Task: estimate the DFT (PBE) result for a Sb substitutional on S (Sb_S) in silver(I) sulfide (Cmcm, orthorhombic) (on 1 of 8 sublattice sites).
Answer: substitutional energy 1.2 eV

Task: estimate the DFT (r2SCAN) result for the (010) surface plane of calcium orthoplumbate (Pbam, orthorhombic) (9.7 Å thick film).
Answer: ionization potential (IP) 5.3 eV

Task: estimate the SCAN result for a 2D sheet of ordered MoTe₀.₂₅Se₀.₂₅S₁.₅ (remark: doubtful).
Answer: electron affinity (EA) 3.9 eV

Task: estimate the rev-vdW-DF2 result for PbSnGeTe4 (R3m).
Answer: cell length a 4.293 Å, unit cell dimension c 41.01 Å, density 6.917 g/cm3, average nearest-neighbor distance 2.998 Å and average interlayer distance d 13.67 Å

Task: estimate the DFT (PBE) result for ordered Hf₀.₅Ti₀.₅Si₂ (F222, orthorhombic).
Answer: volume 15 Å^3/atom

Task: estimate the PBE+D3(BJ) result for NiPS₂Se (C2, monoclinic).
Answer: density of states within about 0.2 eV of the Fermi energy 0.459 states/eV per atom, spin polarisation near the Fermi level -0.24 % and largest atomic spin magnetic moment 1.092 Bohr magnetons

In the lab, VO2 (P21/c) shows a work function of 4.81 eV.
Task: estimate the DFT (PBE) result for the (100) surface plane of vanadium(IV) oxide(R) (13.6 Å thick film).
Answer: electron work function 5.6 eV

Task: estimate the DFT (PBE) result for Ag₂Cu₂In₄Ni₃Pd₅ (Cm, monoclinic).
Answer: density of states within about 0.4 eV of the Fermi energy 0.478 states/eV per atom

In the lab, Ca3GeN (Pm-3m) shows a volume of 21.53 Å³/atom (diffraction).
Q: What does DFT (r2SCAN) give for Ca₃GeN (Pm3̄m, cubic)?
A: The volume is 22 Å^3/atom.

Q: What does revPBE give for the (100) surface plane of intermetallic TiAu₃ (I4/mmm, tetragonal) (8.5 Å thick film) (remark: doubtful: it includes the strain energy of another functional's geometry)?
A: The surface energy is 1.0 J m⁻².

When NbSi2 (P6222) is measured, the work function is 4.18 eV (298 K).
Task: estimate the DFT (PBE) result for the (0001) surface plane of C40 niobium disilicide (P6₄22, hexagonal) (6.6 Å thick film).
Answer: electron work function 4.1 eV

When bulk GaAs (zincblende, F-43m) is measured, the band gap is 1.42 eV (300 K, spectroscopic ellipsometry).
Q: What does PBE+D3(BJ) give for the (110) surface of zinc-blende GaAs (F-43m) (6.0 Å film)?
A: The calculated lowest direct bandgap is 0.981 eV.

Q: What does rev-vdW-DF2 give for tungsten disulphide (Pmn2₁, orthorhombic)?
A: The density of states within about 0.4 eV of the Fermi energy is 0.297 states/eV per atom.

Task: estimate the r2SCAN+rVV10 result for the (010) surface plane of PSbW (Cmc2₁, orthorhombic) (18.1 Å thick film) (remark: doubtful).
Answer: density of states within about 0.2 eV of the Fermi energy 0.264 states/eV per atom

Q: What does DFT (PBEsol) give for the (101) surface plane of dinickel boride (I4/mcm, tetragonal) (6.4 Å thick film)?
A: The electron work function is 5.0 eV.

Q: What does MACE-MPA-0 (machine-learned potential) give for the (110) surface of PtPdNi2 (Pmmm) (6.5 Å film)?
A: The surface energy is 1.6 J m⁻².

Q: What does DFT (PBE) give for the (100) surface plane of GeSiW (I4mm, tetragonal) (9.9 Å thick film)?
A: The surface energy is 2.2 J m⁻².

Q: What does DFT (PBE) give for a neutral Ta vacancy defect (Vac_Ta) in CN₂Ta₆ (P312, trigonal) (27-site supercell)?
A: The density of states within about 0.4 eV of the Fermi energy is 0.372 states/eV per atom.

In experiments on the (110) surface of GaSb (F-43m), the electron affinity is 4.06 eV (single crystal, (110) face, photoelectric threshold minus gap).
Q: What does LAK give for the (110) surface plane of zinc blende gallium(III) antimonide (8.6 Å thick film)?
A: The electron affinity (EA) is 3.9 eV.

Q: What does PBE+D3(BJ) give for a 2D sheet of SSeW (P3̄m1, trigonal) (layer count 2)?
A: The m_e* is 0.56 mₑ.

Q: What does DFT (r2SCAN) give for the (110) surface of L10 FeNi (P4/mmm) (8.7 Å film) (remark: doubtful: it includes the strain energy of another functional's geometry)?
A: The surface energy is 2.6 J m⁻².

Task: estimate the DFT (PBEsol) result for ordered Hf₀.₅Ti₀.₅NbC₂ (C2/m, monoclinic).
Answer: volume 11 Å^3/atom

Task: estimate the DFT (PBEsol) result for a Pt substitutional on Ir (Pt_Ir) in A15 IrMo₃ (25% Pt substitution).
Answer: density of states within about 0.4 eV of the Fermi energy 1.053 states/eV per atom

Q: What does DFT-LDA give for a 2D sheet of PbHgSe₂ (lead mercury selenide) (R3m, rhombohedral) (1 ML)?
A: The heat of formation is -0.1 eV per atom.

Q: What does HSEsol give for ordered LiZnAs₀.₇₅P₀.₂₅ (P4̄3m, cubic) (remark: doubtful: it includes the strain energy of another functional's geometry)?
A: The mixing enthalpy with respect to F4̄3m LiZnP and F4̄3m LiZnAs is 2.335 meV atom⁻¹.

Task: estimate the DFT (PBE) result for a neutral O vacancy defect (Vac_O) (next to 2 Zr) in ordered Hf₀.₅Zr₀.₅O₂ (P4̄m2, tetragonal) (24-site supercell).
Answer: calculated maximum bandgap in the neighbourhood of the Fermi energy 2.788 eV and calculated energy of the lowest unoccupied state relative to the highest occupied state 1.084 eV

Q: What does DFT (PBEsol) give for the (112̄0) surface plane of ordered In₀.₅Ga₀.₅Sb₀.₅As₀.₅ (R3m, rhombohedral) (4.3 Å thick film)?
A: The ionization potential (IP) is 5.0 eV.

Q: What does DFT (PBE) give for a neutral Al vacancy defect (Vac_Al) in MgGaAlO₄ (magnesium gallium aluminum oxide) (Imma, orthorhombic) (28-site supercell)?
A: The mean outward NN displacement Δr around the defect is 0.252 Å and the largest displacement magnitude among host-lattice atoms is 0.278 Å.

Q: What does PET-MAD-S 1.6 (machine-learned potential) give for the (001) surface plane of intermetallic Hf₂ZrMoPb₂ (Immm, orthorhombic) (22.7 Å thick film)?
A: The surface energy is 0.7 J m⁻².

Q: What does SevenNet-0 (machine-learned potential) give for a Cl substitutional on Se (Cl_Se) (site 1 of 2) in ordered W₀.₇₅Mo₀.₂₅SSe (Pmm2, orthorhombic) (on 1 of 8 sublattice sites) (remark: doubtful: it includes the strain energy of another functional's geometry)?
A: The substitutional energy is 0.2 eV.

In the lab, GaP (F-43m) shows a volume of 20.24 Å³/atom (diffraction).
Q: What does DFT (PBEsol) give for zinc-blende GaP (F-43m)?
A: The volume is 20 Å^3/atom.

Q: What does DFT (PBEsol) give for a (110) thin film of intermetallic Au₅Ag (~8 Å thick ({210} of the parent cubic lattice), outermost Au replaced by Pd)?
A: The electron work function is 4.9 eV.